Computed values

* PbCd2Te3 in Pmn21: DFT (r2SCAN) V/N 38.4 A^3/atom
* Ni6Ge2Si in P-62m: MACE-MPA-0 (machine-learned potential) V/N 11.6 A^3/atom
* SrAgO2 in C2/m: hybrid DFT (HSE06) V/N 15.5 A^3/atom
* Co4CuAgAl2 in Cmmm: PET-OMat-S (machine-learned potential) V/N 12.4 A^3/atom
* rutile iridium(IV) oxide: mBEEF V/N 10.5 A^3/atom; vs observed: volume 10.68 Å³/atom (diffraction)
* BeAlB in F-43m: hybrid DFT (HSE06) V/N 10.1 A^3/atom
* MgAlGaSnAs4 in I-4: optB86b-vdW V/N 25.5 A^3/atom
* D022 VNi3, (001) biaxial strain, ε = -0.75%: PET-OMAD-S (machine-learned potential) V/N 10.7 A^3/atom; vs observed: unstrained VNi3 (I4/mmm): volume 11.14 Å³/atom (diffraction)